triclinic BiTaO4 | HSE06 hybrid DFT | calculated minimum direct band gap: 4.27 eV | calculated density: 9.19 g/cm3 | decomposition energy (negative if stable): 13 meV atom⁻¹; vs observed: band gap = 3.06 eV (powder, UV-vis diffuse reflectance); BiTaO4 (phase not stated): density = 9.149 g/cm³ (from XRD lattice parameters)
Y7MoNi8Bi8 in F-43m | HSEsol | calculated density: 9.38 g/cm3 | decomposition energy (negative if stable): 101 meV atom⁻¹
TiCrAs in P-62m, no spin | r2SCAN meta-GGA | rigidity modulus: 95.9 GPa | Young's modulus E: 246 GPa
La9InTe14 (10-3) in P1 | r²SCAN+rVV10 (remark: may be polar) | surface energy σ: 0.55 J m-2